Computed values

formula & symmetry & case & theory & remark & volume [Å3/atom] & observed \\
\hline
RbKLi$_{2}$Se$_{2}$ & P4mm & - & PBEsol & - & 24.8 & - \\
GaInAl2O6 & P-3m1 & - & SevenNet-l3i5 (machine-learned potential) & - & 10.6 & - \\
InGa$_{2}$P$_{3}$ & I$\bar{4}$m2 & +1.5% biaxial strain parallel to (001) & PET-OMat-S (machine-learned potential) & - & 23.0 & - \\
LiSr$_{2}$BiO & P4/mmm & - & SevenNet-0+D3(BJ) (machine-learned potential) & - & 23.6 & - \\
In$_{3}$Al$_{2}$N$_{3}$As$_{2}$ & R3m & 1.5 GPa & r2SCAN & - & 17.7 & - \\
RuAgZnSn & F-43m & - & OFR2 & - & 16.0 & - \\
Sr$_{3}$CaAu$_{4}$As$_{4}$ & C2/m & - & r2SCAN & - & 24.2 & - \\
Fr2MoCuI6 & Fm-3m & at 1.5 GPa & r2SCAN+rVV10 & not the ground state & 35.5 & - \\
Sc$_{4}$PSe$_{3}$ & Pm$\bar{3}$m & +1% biaxial strain parallel to (111) & LDA & - & 18.9 & - \\
HgCuSe$_{2}$ & P3m1 & - & r2SCAN & - & 24.3 & - \\
Na2TeBr3Cl3 & Cm & - & PBEsol & - & 30.2 & - \\
Zn$_{2}$CdHgS$_{3}$Se & Amm2 & +1.5% biaxial strain parallel to (100) & PET-OMat-S (machine-learned potential) & - & 24.5 & - \\
ordered In$_{0.4}$Sc$_{0.6}$N & C2/m & - & r2SCAN & - & 11.9 & - \\
NiLuZn & P$\bar{6}$2m & - & SevenNet-l3i5 (machine-learned potential) & - & 17.3 & - \\
RbScC$_{2}$O$_{6}$ & R$\bar{3}$ & - & r2SCAN & - & 13.6 & - \\
VCrTi$_{2}$Ta$_{2}$C$_{6}$ & C2 & - & r2SCAN & doubtful & 10.2 & - \\
aluminum monoxycarbide & P$\bar{4}$m2 & - & mBEEF & - & 11.0 & - \\
VRh$_{2}$Ir & Ama2 & - & vdW-DF3-opt2 & - & 13.6 & - \\
Mg$_{2}$Hg$_{2}$ZnS$_{5}$ & R3m & -0.75% biaxial strain parallel to (11$\bar{2}$0) & r2SCAN & - & 23.2 & - \\
Rb2GaH5 & I4mm & - & WC & - & 17.4 & - \\
Sr$_{4}$Li$_{3}$AgAs$_{4}$ & Imm2 & - & PET-MAD-S 1.6 (machine-learned potential) & - & 24.1 & - \\
Au$_{3}$SbSe$_{4}$ & P$\bar{4}$3m & - & r2SCAN & - & 23.5 & - \\
silver aluminium telluride & Pmn2$_{1}$ & - & PET-MAD-S 1.6 (machine-learned potential) & - & 31.1 & AgAlTe2 (I-42d): volume = 29.31 Å³/atom (diffraction) \\
Ag$_{2}$ZnSiSe$_{3}$S & Pmn2$_{1}$ & - & PBEsol & - & 22.6 & - \\
LiBaBO$_{3}$ & C2/m & - & SevenNet-0 (machine-learned potential) & - & 12.8 & LiBaBO3 (P21/c): volume = 12.51 Å³/atom (diffraction) \\
Mg$_{7}$S$_{5}$SeTe & R3m & - & MACE-MPA-0 (machine-learned potential) & - & 19.3 & - \\
HgZn3S3Te & R3m & +0.8% uniaxial strain along [1-100] & PBEsol & - & 22.6 & - \\
Ga$_{2}$GeS & R$\bar{3}$m & - & r2SCAN+SOC & - & 18.3 & - \\
AgPS & Pnma & 1.5 GPa & PBEsol & - & 19.6 & - \\
Ti$_{2}$TaNbGe$_{4}$As$_{4}$ & I4mm & - & HSEsol & - & 16.1 & - \\
CsYHgF6 & P312 & -1% uniaxial strain along [0001] & LDA & - & 20.3 & - \\
A15 iron & - & - & PBEsol & - & 10.9 & Fe (Im-3m): volume = 11.78 Å³/atom (298 K, diffraction) \\